formula	space group	case	functional	remark	result	experiment
orthorhombic SrBi4Ti4O15	Cmc21	-	r2SCAN	-	calculated Kane energy at the minimum direct band gap 0.00 eV	-
orthorhombic Sr2OSe	Pmmn	-	HSE06	-	calculated energy gap 3.21 eV	-
CrB-type CaSi	-	(010)-oriented surface	r2SCAN	-	work function 1.90 eV	-
tetragonal BiGa2Se4	P4/nnc	temperature: 900, bands: hse06, carriers: electrons, doping: 19	perturbation theory (r²SCAN)	-	electronic dielectric constant supplied to AMSET 8.0	-
La4SnBi2	I-42d	gap: HSE06, wavelength: 193, period: 100, width: 30, height: 150	PBEsol, with independent particles	-	n_film(193 nm) 0.92; film k at 193 nm 2.24	-
monoclinic CaH2P2O7	C2/c	-	the Bethe-Salpeter equation for an X-ray absorption spectrum (on r²SCAN's bands)	-	BSE absorption cross-section at the first P K-edge peak 1.07 Mb	-
FeCo	Fd-3m	(111) surface	r2SCAN	-	E_surf 2.65 J m-2	-
tetragonal Ca5Ge2Sb	I4/mcm	-	r2SCAN	-	atomic volume 28.1 Å^3/atom	-
monoclinic Ca2UO5	P21/c	(21-1)-oriented surface	r2SCAN	-	E_surf 0.73 J m-2	-
rhombohedral ZnHfO3	R-3c	-	GLLB-SC	-	calculated difference between the direct and fundamental band gaps (GLLB-SC) 0.02 eV	-
tetragonal LaZnAl3	I4mm	-	r²SCAN with the coupling to phonons	-	r2SCAN electronic specific heat coefficient γ, including any spin-orbit correction 3.73 mJ/(mol K²)	-
rutile ZnF2	P42/mnm	-	r²SCAN0	-	atomic volume 11.3 Å^3/atom	volume 11.56 Å³/atom (diffraction)
tetragonal Ga2GeTe	I-42d	-	AMSET without the carriers' screening of phonons (r²SCAN's bands fitted to HSE06's, with spin-orbit coupling)	-	p-type Seebeck coefficient S (10¹⁹ cm⁻³, 900 K, AMSET) 397 uV/K; polar optical phonon scattering rate of holes in the pure crystal at 900 K 43.7 per ps; ratio of POP to total scattering rate for holes in the pristine crystal at T = 900 K 82 %; AMSET electrical conductivity at 900 K for a hole concentration of 10¹⁹ cm⁻³ 103 S/cm	-
monoclinic CdZn2Te3	Cc	-	r2SCAN	-	total (electronic + ionic) dielectric constant 10.7	-
Sc3Se2S2	C2/m	(31-1) surface	r²SCAN+rVV10	-	E_surf 0.66 J m-2	-
AgGa2AsSe2	I-4m2	(001) surface	r2SCAN	-	ionisation energy 4.97 eV	-
wurtzstannite Cu2ZnGeS4	-	temperature: 300, mass of: Ge, mass: 28.1	Boltzmann equation in r²SCAN, with Ge's mass set to 28.1	-	share of κ_lat due to interband phonon tunnelling at 300 K (r2SCAN, Boltzmann equation, mass substitution on one element) 2.05 %; relative weight of four-phonon processes in the scattering of heat-conducting phonons at 300 K after changing the mass of one atomic species (r2SCAN Boltzmann transport) 13.3 %; mean free path above which phonons carry half of the heat at 300 K (Boltzmann transport equation, r²SCAN, altered mass for one element) 209.3 nm; BTE-calculated LTC along the a axis at 300 K using r2SCAN with one element assigned a different mass 8.14 W/(m·K); b-axis lattice thermal conductivity at 300 K (BTE, r2SCAN) with the atomic mass of one element changed 7.14 W/(m·K); c-axis lattice thermal conductivity at 300 K from the Boltzmann transport equation in r2SCAN with the atomic mass of one element altered 8.88 W/(m·K)	-
Nb2Mn3Al	P63/mmc	(21-30) surface	r2SCAN	-	E_surf 2.32 J m-2	-
D022 TiAl3	I4/mmm	-	r2SCAN	-	crystal density 3.42 g/cm³; E_compound − E_competing phases 10 meV/atom; atomisation energy per atom 4.30 eV atom⁻¹; DOS at EF 0.40 per eV per atom	density 3.4 g/cm³
fluorite EuF2	-	-	Boltzmann equation in r²SCAN	without scattering by electrons or spins	smallest principal value of the lattice thermal conductivity tensor at 300 K from the Boltzmann transport equation with r²SCAN 6.17 W/(m·K); mean phonon thermal conductivity at 300 K calculated with the r2SCAN functional 6.17 W/(m·K)	-
orthorhombic Sc3As2S	Immm	-	G₀W₀@r²SCAN	-	hot-electron lifetime at 2 eV (G0W0) 4.3 fs; G0W0 electron inelastic mean free path at 2 eV 1.18 nm; G0W0 electron inelastic mean free path at 5 eV 0.7 nm; G0W0 quasiparticle lifetime of holes 2 eV below the Fermi level 16.7 fs; hole λ_inel (2 eV, G₀W₀) 6.8 nm	-
cubic Ti3ON3	I-43m	-	r²SCAN+DMFT at 600 K with no U on the anions, paramagnetic, from the conductivity under 0.5 eV	-	effective plasma frequency ωp from the DMFT optical spectral weight below 0.5 eV 2.54 eV	-
scheelite-type LiScF4	-	-	HSE06	-	calculated direct band gap 8.89 eV	-
triclinic Sr6In2N	P-1	-	r2SCAN	-	atomic volume 34.7 Å^3/atom	-
SrSbSe2F	P4/nmm	-	rev-vdW-DF2	-	ΔEf -1.78 eV atom⁻¹	-
chalcopyrite LiInTe2	-	-	r2SCAN	-	elastic shear modulus 12 GPa; Young's modulus of elasticity 31 GPa	-
tetragonal AgMg2AlTe4	I-42m	-	r2SCAN	-	magnetic moment per atom 0.00 μB per atom	-
triclinic In5GeSb3Te	P1	-	r²SCAN+rVV10	-	magnetic moment per atom 0.00 μB per atom	-
orthorhombic SbF3	Ama2	-	the Bethe-Salpeter equation for an X-ray absorption spectrum (on r²SCAN's bands)	at one of F's 2 sites	BSE absorption cross-section at the first F K-edge peak 1.30 Mb	-
orthorhombic ScCrO3	Pnma	temperature: 300	Boltzmann equation in the hybrid HSE06	-	average fractional linewidth Γ/ω at T = 300 K from the HSE06 phonon BTE 2.36 %; off-diagonal fraction κOD/κL at 300 K from phonon Boltzmann transport at the HSE06 level 12.07 %	-
ZnTe	F-43m	temperature: 300	Boltzmann equation in r²SCAN	-	mean phonon thermal conductivity at 300 K calculated with the r2SCAN functional 19.2 W/(m·K); smallest principal value of the lattice thermal conductivity tensor at 300 K from the Boltzmann transport equation with r²SCAN 19.19 W/(m·K); max/min LTC anisotropy at 300 K (DFT-r2SCAN + BTE) 1.00; r2SCAN BTE mode-averaged phonon linewidth normalized by frequency at 300 K 1.01 %; wave-like tunneling fraction of the lattice thermal conductivity at 300 K from the Boltzmann transport equation with r2SCAN 0.66 %	thermal conductivity 0.18 W/(cm K), or 18 W/(m K) (300 K, lattice part)
rhombohedral RbLuO2	R-3m	-	HSE06	-	calculated direct band gap 5.16 eV	-